Lu4Ti3O12 (R-3), under biaxial strain of -3% in the (0001) plane by optB88-vdW (remark: doubtful) -> directionally averaged hole effective mass (harmonic mean) 1.758 mₑ
ottemannite ditin trisulfide (Pnma), under biaxial strain of +1% in the (010) plane by LDA (remark: doubtful) -> electron effective mass m* 0.82 mₑ
Ge3Sn (P-3m1), under biaxial strain of +1.6% in the (0001) plane by PBEsol -> a 4.228 Å, lattice constant c 13.58 Å, mass per unit volume 5.317 g cm⁻³, mean nearest-neighbour distance 2.511 Å, shortest Sn–neighbor distance in the first coordination shell 2.614 Å, largest Sn–ligand distance in the first coordination shell 2.814 Å
CuInGeSe4 (I-4), under biaxial strain of +1% in the (001) plane by PBEsol -> strain energy Es 0.497 meV per atom
MnFeNi6 (P4/mmm) by PBEsol -> formation energy from the elements -0.09 eV atom⁻¹
RuCo3Si8 (C2/m) by PBE -> atomic volume 13.5 Å3/atom
PbAs2O6 (P-31m) by HSE06@PBE -> calculated smallest direct gap 3.832 eV
Zn2STe (R3m) by Stillinger-Weber (force field) -> atomic volume 24.3 Å3/atom
TiNbGe2 (Amm2), under biaxial strain of +0.75% in the (100) plane by PBE -> DOS at the Fermi level 0.519 states/eV per atom, average Fermi velocity 5.066 10⁵ m/s, strain energy Es 1.058 meV per atom, mean in-plane stress σ∥ (positive = tensile) 1.477 GPa
Ba4InNbO8 (C2/m), external pressure of 3 GPa by r2SCAN -> calculated bandgap 2.79 eV
Si2GeSn (P3m1), under biaxial strain of +1.6% in the (11-20) plane by r2SCAN -> density of states N(E) averaged over approximately EF ± 0.2 eV 0.178 states/eV per atom, strain energy Es 4.698 meV per atom, mean in-plane stress σ∥ (positive = tensile) 2.105 GPa
TiO2 (P-3m1) by MS2 -> calculated smallest direct gap 2.986 eV [observed: TiO2 (anatase, I41/amd): smallest direct gap = 3.5 eV]
MoSeTe (R3m), +2% biaxial strain in the (0001) plane by GW (G0W0 from PBE) -> calculated smallest direct gap 1.540 eV
Gd12Ni6In (Im-3) by PBE+U -> formation energy from the elements -0.30 eV atom⁻¹
cubic barium metatitanate by r2SCAN -> bulk modulus B0 181 GPa [observed: bulk modulus = 200 GPa (cubic perovskite)]
Ag2ClBr (P3m1) by PBE -> formation energy from the elements -0.45 eV atom⁻¹
TlSr2AsCl2 (P-6m2) by PBEsol -> formation energy from the elements -1.37 eV atom⁻¹
MoSSe (P-6m2), +3.6% biaxial strain in the (0001) plane, other dimensions held by GFN1-xTB (tight binding) (remark: doubtful: it relaxed to a cell whose proportions differ from the given one's by over 8%) -> strain energy Es 25.01 meV per atom, mean in-plane stress σ∥ (positive = tensile) 5.494 GPa
YSn3 (Fm-3m), external pressure of 1 GPa by PET-OMat-S (machine-learned potential) -> frequency of the lowest Γ-point optical mode (negative values denote imaginary frequencies) 68.85 cm-1
TaVS5 (I4mm), external pressure of 4 GPa by PBEsol -> atomic volume 28.7 Å3/atom
La2AlRuO6 (P4/mmm) by WC -> density of states N(E) averaged over approximately EF ± 0.2 eV 0.347 states/eV per atom
HfTiW4 (F-43m) by PBE -> density of states N(E) averaged over approximately EF ± 0.2 eV 0.428 states/eV per atom
WMoSe4 (P-6m2), +1.6% biaxial strain in the (0001) plane, other dimensions held by GFN1-xTB (tight binding) (remark: doubtful: it relaxed to a cell whose proportions differ from the given one's by over 8%; without LO-TO splitting) -> highest-frequency Γ mode without LO–TO splitting 298 cm-1
Ti4MoCAs4 (P3m1) by revPBE -> density of states N(E) averaged over approximately EF ± 0.2 eV 0.884 states/eV per atom, electron spin polarization in an energy window around EF -1.19 %, largest atomic spin magnetic moment 0.462 Bohr magnetons
CsTlHfF6 (P3m1) by PET-MAD-S 1.6 (machine-learned potential) -> elastic modulus C44 12.64 GPa
BaPbO2 (P4/mmm) by PBE -> electron effective mass m* 0.20 mₑ
argutite (germanium(IV) oxide), external pressure of 9 GPa by MACE-MPA-0 (machine-learned potential) -> atomic volume 9.3 Å3/atom [observed: GeO2 (P42/mnm) at ambient pressure: volume = 9.26 Å³/atom (diffraction)]
CdZnTe2 (R3m) by HSE06@PBE -> calculated smallest direct gap 1.524 eV
Nb3TiO8 (P2/m), +0.75% axial strain in the [001] direction by PBEsol -> density of states N(E) averaged over approximately EF ± 0.4 eV 0.466 states/eV per atom, strain energy Es 0.263 meV per atom, uniaxial normal stress (compression negative) 1.027 GPa
Sn2PtSSe5, two-dimensional structure by PBEsol (remark: doubtful) -> electron affinity 4.72 eV
CuI (P3m1), +2% biaxial strain in the (0001) plane, other dimensions held by r²SCAN+D3(BJ) -> electron effective mass m* 0.24 mₑ [observed: unstrained CuI (γ, zincblende, F-43m): electron mass = 0.3 m_e]
InGa5As6 (P3m1) by MACE-MPA-0+D3(BJ) (machine-learned potential) -> GH 30.40 GPa, modulus of elasticity (Hill average) 79.53 GPa, elastic modulus C11 110.5 GPa, elastic modulus C12 53.48 GPa, elastic modulus C13 36.64 GPa, elastic modulus C33 148.0 GPa